DFT results

Q: What does GGA-PBEsol give for Li$_{2}$SiF$_{6}$ (lithium fluorosilicate) (P-31m)?
A: The calculated minimum direct energy gap is 8.500 eV.

Task: estimate the HSE result for 2H-molybdenum ditelluride (P6$_{3}$/mmc).
Answer: calculated minimum direct energy gap 1.416 eV
In experiments on it, the smallest direct gap is 1.03 eV (room-temperature photoluminescence).

Q: What does HSE give for cubic calcium fluoride (+3% biaxial strain in the (110) plane, other dimensions held)?
A: The calculated minimum direct energy gap is 9.223 eV.
In the lab, unstrained CaF2 (fluorite, Fm-3m) shows a smallest direct gap of 11.7 eV (single crystal, Γ15-Γ1 interband transition, above exciton peak, reflection spectra).

Q: What does r2SCAN+SOC give for Cs$_{2}$Cd$_{2}$SPo$_{2}$ (C2/m) (+3% uniaxial strain along [001], other dimensions held)?
A: The calculated minimum direct energy gap is 0.877 eV.

Task: estimate the DD-RSH-CAM result for monoclinic Ba$_{2}$BiTaO$_{6}$.
Answer: calculated minimum direct energy gap 4.288 eV
When Ba2BiTaO6 (R-3) is measured, the band gap is 3.2 eV (film, 40 nm, optical absorption).

Task: estimate the r²SCAN result for Hf$_{3}$N$_{2}$O$_{3}$ (Cmcm) (on the lattice of Ti3N2O3).
Answer: calculated minimum direct energy gap 3.803 eV

Task: estimate the LC-ωPBE result for Y2S3 (P-3m1).
Answer: calculated minimum direct energy gap 7.704 eV
In the lab, Y2S3 (monoclinic, P21/m) shows a band gap of 2.58 eV.

Task: estimate the GGA-PBEsol result for SnSSe (I212121) (on the lattice of GeSSe).
Answer: calculated minimum direct energy gap 1.116 eV

Q: What does HSE give for BaCaAuP (F-43m)?
A: The calculated minimum direct energy gap is 1.330 eV.

Task: estimate the optB88-vdW result for MgIn2O4 (Cmcm).
Answer: calculated minimum direct energy gap 1.692 eV

Q: What does WC give for GeSiC2 (P-4m2) (at 4 GPa)?
A: The calculated minimum direct energy gap is 1.798 eV.

Task: estimate the HSE result for In$_{4}$AlAs$_{4}$Sb (R3m) (+2.25% shear strain between [1-100] and [11-20]).
Answer: calculated minimum direct energy gap 0.443 eV, strain-induced change in total energy 1.533 meV/atom and tangential stress 0.764 GPa